{"formula": "AgInS2 (silver indium sulfide)", "sg": "Aem2", "xc": "DFT (PBE)", "remark": "doubtful: it includes the strain energy of another functional's geometry", "energy relative to the I-42d ordering [meV atom⁻¹]": 37.54}
{"formula": "W4CoAl7", "sg": "Imm2", "xc": "EAM (force field)", "remark": "doubtful: it relaxed to a cell whose proportions differ from the given one's by over 8%", "K0 [GPa]": 91}
{"formula": "GaAs (gallium arsenide)", "sg": "P63/mmc", "xc": "LDA (VWN)", "Fermi-level density of states [states/eV per atom]": 0.444, "average Fermi velocity [10⁵ m/s]": 8.043}
{"formula": "MgHf2O5", "sg": "Cmcm", "xc": "WC", "remark": "doubtful", "electron effective mass m* [m0]": 0.48}
{"formula": "Li3Mg5", "sg": "P3m1", "case": "with the lattice vectors of Li3Ag5", "xc": "rSCAN", "D(E) averaged from about 0.2 eV below to about 0.2 eV above EF [states/eV per atom]": 0.342}
{"formula": "BiNb2Ge2Sb", "sg": "P4mm", "case": "+0.8% (100) biaxial strain", "xc": "PET-MAD-S 1.6 (machine-learned potential)", "strain energy Es [meV atom⁻¹]": 1.554, "average in-plane stress (tensile positive) [GPa]": 1.526}
{"formula": "hexagonal diamond silicon", "sg": "P63/mmc", "xc": "MACE-MPA-0 (machine-learned potential)", "second-order elastic constant C44 [GPa]": 43.54, "Voigt-Reuss-Hill Poisson ratio ν_VRH": 0.245, "Vickers hardness (empirical model) [GPa]": 8.021, "polycrystalline longitudinal sound velocity [km s⁻¹]": 8.328, "polycrystalline transverse sound velocity [km s⁻¹]": 4.840, "Debye temperature ΘD from the average sound velocity [K]": 583.5, "experiment": "Si (Fd-3m): Poisson's ratio 0.22 (298 K), Vickers hardness 12 GPa, longitudinal speed of sound 8.4 km/s (298 K), transverse speed of sound 5.84 km/s (approximate), Debye temperature 645 K (single crystal, 280 K)"}
{"formula": "ordered AlSb0.75As0.25", "sg": "P-43m", "xc": "DFT (PBEsol)", "volume [Å3/atom]": 27.6}
{"formula": "ordered Sn0.25Si0.25Ge0.5", "sg": "P63mc", "case": "+1.6% (0001) biaxial strain", "xc": "r2SCAN meta-GGA", "D(E) averaged from about 0.2 eV below to about 0.2 eV above EF [states/eV per atom]": 0.028, "strain energy Es [meV atom⁻¹]": 6.166, "average in-plane stress (tensile positive) [GPa]": 2.369}
{"formula": "LuLaTe6", "case": "two-dimensional crystal", "xc": "DFT (PBEsol)", "lattice constant a [Å]": 4.307, "mean nearest-neighbor separation [Å]": 3.102, "thickness d from the bottommost to the topmost atom [Å]": 9.165, "shortest Te–neighbor distance in the first coordination shell [Å]": 3.045, "largest Te–ligand distance in the first coordination shell [Å]": 3.359}
{"formula": "ordered Ga0.5AlIn0.5O3", "sg": "Cm", "xc": "GW (G₀W₀@PBEsol)", "calculated minimum direct energy gap [eV]": 4.049}
{"formula": "Al2AsSb", "sg": "P-4m2", "case": "+1% uniaxial strain along [110]", "xc": "PBE+D3(BJ)", "volume [Å3/atom]": 25.9}
{"formula": "zinc-blende aluminum arsenide", "case": "+1.2% strain applied along the [001] axis", "xc": "SCAN", "calculated band gap Eg [eV]": 1.70, "experiment": "unstrained AlAs (F-43m): band gap 2.15 eV (300 K)"}
{"formula": "ordered Hf0.75Zr0.25O2", "sg": "Amm2", "case": "-0.8% strain applied along the [100] axis", "xc": "optB88-vdW", "hole effective mass (harmonic mean over directions) [m0]": 1.246, "strain energy Es [meV atom⁻¹]": 0.499, "σ (uniaxial, tension positive) [GPa]": -1.844}
{"formula": "CsCl-type PdLi", "sg": "Pm-3m", "case": "+2% biaxial strain in the (001) plane, other dimensions held", "xc": "PET-OMAD-S (machine-learned potential)", "strain energy Es [meV atom⁻¹]": 5.250, "average in-plane stress (tensile positive) [GPa]": 3.146}
{"formula": "zinc-blende indium phosphide", "xc": "r2SCAN0", "calculated minimum direct energy gap [eV]": 2.385, "experiment": "band gap 1.29 eV (zinc-blende)"}
{"formula": "cubic tungsten trioxide", "case": "+1% (001) biaxial strain, out-of-plane dimension fixed", "xc": "DFT (PBE)", "lowest ω_opt(Γ) (< 0 if imaginary) [1/cm]": -324.6}
{"formula": "SrPbTi2O6", "sg": "Amm2", "xc": "DFT (PBE)", "electron effective mass m* [m0]": 0.83}
{"formula": "rock-salt magnesium selenide", "sg": "Fm-3m", "xc": "PET-OMAD-S (machine-learned potential)", "volume [Å3/atom]": 20.2}
{"formula": "YOBiS2", "sg": "P4/nmm", "xc": "MACE-MPA-0+D3(BJ) (machine-learned potential)", "remark": "without LO-TO splitting", "highest-frequency Γ mode without LO–TO splitting [1/cm]": 513}
{"formula": "TiZn2", "sg": "P63/mmc", "xc": "LAK", "total magnetic moment per atom [Bohr magnetons per atom]": 0.45}
{"formula": "Nb2Si6C5Ge3", "sg": "P3m1", "xc": "DFT-LDA", "remark": "doubtful: it includes the strain energy of another functional's geometry", "ΔHf [eV/atom]": 0.11}
{"formula": "SnO (tin monoxide)", "sg": "Cmce", "case": "input geometry: Cmca, form 1", "xc": "r2SCAN+D3(BJ)", "calculated band gap Eg [eV]": 1.69, "experiment": "SnO (P4/nmm): band gap 0.7 eV"}
{"formula": "PbSiP2", "sg": "P3m1", "case": "at 4 GPa", "xc": "DFT-LDA", "volume [Å3/atom]": 22.7}
{"formula": "RuFe6", "sg": "C2/m", "xc": "PET-OMat-S (machine-learned potential)", "VRH shear modulus G [GPa]": 80.64, "Young's modulus E in the Hill approximation [GPa]": 203.3}
{"formula": "ordered YTa0.5Nb0.5O4", "sg": "P2", "case": "+1.5% strain applied along the [010] axis", "xc": "DFT (PBE)", "volume [Å3/atom]": 12.6}
{"formula": "galena (PbS)", "sg": "Fm-3m", "case": "+2.25% biaxial strain in the (001) plane", "xc": "DFT-LDA", "calculated band gap Eg [eV]": 0.21, "experiment": "unstrained PbS (cubic, Fm-3m): band gap 0.41 eV (298 K)"}
{"formula": "WFe", "sg": "Cmmm", "case": "+1% strain applied along the [001] axis", "xc": "DFT (PBEsol)", "largest Fe–ligand distance in the first coordination shell [Å]": 3.115, "mean lateral strain ε_lat [%]": -0.260}
{"formula": "Ta4GeC3", "sg": "P-43m", "case": "+0.5% strain applied along the [001] axis", "xc": "PET-OMAD-S (machine-learned potential)", "remark": "without LO-TO splitting", "highest-frequency Γ mode without LO–TO splitting [1/cm]": 681}
{"formula": "Hf3Nb2Se10", "sg": "I4/mmm", "xc": "r2SCAN meta-GGA", "D(E) averaged from about 0.4 eV below to about 0.4 eV above EF [states/eV per atom]": 0.743}
{"formula": "Li2PtGa", "sg": "F-43m", "xc": "DFT (PBE)", "volume [Å3/atom]": 14.0, "experiment": "volume 13.97 Å³/atom (diffraction)"}
{"formula": "ordered Ta2W0.5Mo0.5C3", "sg": "P3m1", "xc": "DFT (PBEsol)", "ΔHf [eV/atom]": -0.40}